First-principles data

At the HSE06 hybrid DFT level, La2CoNiO6 [R-3] (+1.2% shear strain between [11-20] and [1-100]) shows a maximum local spin moment of 1.576 Bohr magnetons.

According to HISS, niobium vanadium bromide (NbVBr₆) [I4/mmm, No. 139] has a maximum local spin moment of 2.730 Bohr magnetons.

As measured, unstrained FeC2N2S2 (C2/m) has an ordered moment of 4.95 μB (for Fe, 10 K, neutron powder diffraction). According to HISS, FeC₂N₂S₂ [C2/m, No. 12] ([100] axis strained uniaxially by -1.5%) (remark: not the ground state) has a maximum local spin moment of 3.484 Bohr magnetons.

According to PBEsol+U, CrLi₂OBr₅ [Cm, No. 8] has a maximum local spin moment of 1.320 Bohr magnetons.

As measured, Cs2NaFeCl6 (Fm-3m) has an ordered moment of 3.4 μB (for Fe, 1.5 K, neutron powder diffraction). At the mBEEF level, cubic cesium sodium iron chloride shows a maximum local spin moment of 4.044 Bohr magnetons.

According to DFT-LDA, RhO₂F₆ [P1̄, No. 2] (2 GPa) has a maximum local spin moment of 1.224 Bohr magnetons.

Experiment gives CuV2O6 (P-1) an ordered moment of 0.72 μB (for Cu, assuming one of two possible magnetic structures, extrapolated to 0 K, by neutron diffraction, on a powder). At the SCAN+rVV10 level, CuV₂O₆ (copper metavanadate) [P1̄, No. 2] ([001] axis strained uniaxially by -0.5%) shows a maximum local spin moment of 0.682 Bohr magnetons.

At the DFT (PBEsol) level, Ba2CuNiO4 [C2/m] shows a maximum local spin moment of 0.481 Bohr magnetons.